Formula  Space group  Theory  Formation energy from the elements [eV/atom]  observed
zinc-blende cadmium(II) sulfide  No. 216  r2SCAN+rVV10  -0.79  formation enthalpy -0.765 eV per atom (give or take 0.022, at 298 K, by oxide melt solution calorimetry)